Pa₄S₄SeV (#160); r2SCAN meta-GGA (remark: the magnetic order is undecided); magnetic moment: 0.11 μB/atom
Li2CuO2 (Immm); r2SCAN+rVV10; highest magnetic moment on any atom: 0.64 Bohr magnetons; Js: 0.00 T; energy of the lowest non-ferromagnetic order relative to the ferromagnetic state: -4 meV per magnetic atom [lab value: ordered moment 0.963 μB (orthorhombic Immm, single crystal, for Cu, 2 K, single-crystal neutron diffraction), saturation moment per atom 0.198 μB (single crystal, in a saturating field, 1.45 K, pulsed-field magnetization to 60 T)]
IO₂Pa (#63); r2SCAN+rVV10; volume: 23.6 Å^3/atom
C₃MgTa₂ (#71); r2SCAN meta-GGA; volume: 11.2 Å^3/atom
Fe₄MnSi₂Ti (#141); DFT (PBE); calculated E_gap: 0.00 eV
CsLiWO₄ (lithium cesium tungstate) (#216); r2SCAN meta-GGA; density ρ: 4.28 g/cm3; energy above the lowest-energy combination of other phases: 6 meV per atom; cohesive energy (E_coh): 5.50 eV atom⁻¹
ilmenite-type sodium metabismuthate; r2SCAN+rVV10; magnetic moment: 0.00 μB/atom
Bi₂CaMgZn (#156); HSE06+D3; magnetic moment: 0.00 μB/atom
NaHSO₄ (sodium acid sulfate) (#9); HSE06 hybrid DFT; calculated lowest direct bandgap: 7.84 eV
Hf(AsO4)Cl (P4/n); r2SCAN meta-GGA; magnetic moment: 0.00 μB/atom
BHfRu₇ (#51); r2SCAN meta-GGA; density ρ: 12.18 g/cm3; energy above the lowest-energy combination of other phases: 289 meV per atom; cohesive energy (E_coh): 6.30 eV atom⁻¹; N(EF): 0.76 per eV per atom
CoO₆RhSr₂ (#2); r2SCAN+U; formation energy: -1.95 eV atom⁻¹